Computed values

## spinel Ti$_{2}$LiO$_{4}$ (Fd-3m, no. 227)
rVV10 results
Ti spin moment: 0.00 Bohr magnetons

## Mn$_{2}$SiO$_{4}$ (Pnma, no. 62)
optB86b-vdW results
remark: in its own antiferromagnetic order
magnetic moment: 0.0 μB/atom

## alpha-Fe$_{2}$O$_{3}$
HSEsol results
remark: in its own antiferromagnetic order
magnetic moment: 0.0 μB/atom
observed: saturation moment per atom 0.002 μB (α (hematite), in a saturating field, along perpendicular to [111], weak ferromagnetic moment of canted antiferromagnet)

## wurtz-stannite GaCd$_{2}$AgS$_{4}$, using the r²SCAN-relaxed structure
TASK results
calculated energy band gap: 2.6 eV
observed: optical gap 2.15 eV (orthorhombic, 300 K)

## chalcopyrite LiInTe2 (I-42d)
SCAN results
mean atomic volume: 33 Å³/atom

## MgCu2-type Mo$_{2}$Hf
LAK results
cell length a: 7.640 angstrom
observed: a = 7.55 Å (diffraction)

## InBa$_{2}$SbSe$_{5}$ (Cmc2$_{1}$, no. 36)
MS2 results
cell length a: 4.312 angstrom
cell parameter along the b axis: 19.140 angstrom
c: 13.166 angstrom
observed: a = 4.305, b = 18.968, c = 13.034 Å (153 K, diffraction, on the paper's own axes)

## Os$_{2}$Si$_{3}$ (Pbcn, no. 60)
BEEF-vdW results
formation energy per atom: -0.4 eV per atom
observed: formation enthalpy -49.5 kcal/mol (298 K)